Simulation summary

B20 NiSi [P2₁3], under biaxial strain of -1.6% in the (001) plane by LDA => volume per atom 10.8 A^3/atom; vs experimental value: unstrained NiSi (Pnma): volume 12.15 Å³/atom (diffraction)
PdNiGeSi [Pm], under uniaxial strain of +0.8% in the [100] direction by MACE-MPA-0 (machine-learned potential) => volume per atom 14.2 A^3/atom
LaLi₂In [Fm3̄m], pressurized to 0.5 GPa by r2SCAN => volume per atom 22.3 A^3/atom
ZrVTi₂Ge₂Si₆ [C2] by r2SCAN => volume per atom 14.7 A^3/atom
MnCo₂ [P3̄m1], pressurized to 5 GPa by r2SCAN => volume per atom 9.9 A^3/atom
Mo3P [I-42m], -0.8% uniaxial strain along [100] by MACE-MPA-0 (machine-learned potential) => volume per atom 14.2 A^3/atom; vs experimental value: unstrained Mo3P (I-42m): volume 14.46 Å³/atom (173 K, diffraction)
D019 Ti₃Sn, pressurized to 6 GPa by PBEsol => volume per atom 16.6 A^3/atom
GeC [P6₃/mmc] by GFN1-xTB (tight binding) => volume per atom 11.1 A^3/atom
ordered Sc₀.₅In₀.₅N [R3̄m], under biaxial strain of +3% in the (101̄0) plane by PBEsol => volume per atom 12.4 A^3/atom
ordered TlCl₀.₅I₀.₅ [R3̄m] by RPBE => volume per atom 43.7 A^3/atom
LaYAl2O6 [R32], -0.75% biaxial strain in the (10-10) plane by r2SCAN => volume per atom 10.4 A^3/atom
wurtzite AlN [P63mc], -2.4% biaxial strain in the (10-10) plane by MEAM (force field) => volume per atom 10.3 A^3/atom; vs experimental value: unstrained AlN (P63mc): volume 10.43 Å³/atom (diffraction)